DFT results

With DFT-r2SCAN, we obtain for Cu3SbSe4 (space group Pmn21) a formation energy per atom of -0.22 eV/atom. In the lab, Cu3SbSe4 (I-42m) shows a formation enthalpy of -178.6 kJ/mol, or -0.2314 eV/atom (298 K, EMF).
Calculations on Ta2NiRh5 (space group Pbam) with DFT-r2SCAN yield a 300 K resistivity of 8-nm-wide square nanowires calculated with the r²SCAN functional of 32.3 uOhm cm.
With DFT-r2SCAN, we obtain for La3AgSiS7 (space group P63) an average volume per atom of 23.1 A^3/atom. In the lab, it shows a volume of 22.67 Å³/atom (293 K, diffraction).
Calculations on GeC6P2H18Cl4 (space group P21/c) with DD-r2SCANH with spin-orbit coupling yield a calculated band gap of 5.88 eV.
Calculations on NiAs-type vanadium phosphide (space group P6₃/mmc, no. 194) with DFT-r2SCAN yield an area fraction of {0001} facets in the Wulff shape of 0.0 %.
Calculations on the (101) facet of TaMoB (space group P4/mbm, no. 127) with DFT-r2SCAN yield an E_surf of 3.31 J m⁻².
With G0W0 from r2SCAN, we obtain for double perovskite NaLa₂TaO₆ a quasi-particle gap from single-shot GW of 6.59 eV.
With r2SCAN, against HSE06's band edges, we obtain for interstitial Zn in BaMgO2 (space group P3121) a depth of the donor charge transition level from the CBM of 1.48 eV and an ionization energy of the deepest defect level, measured from the nearer band edge of 1.48 eV.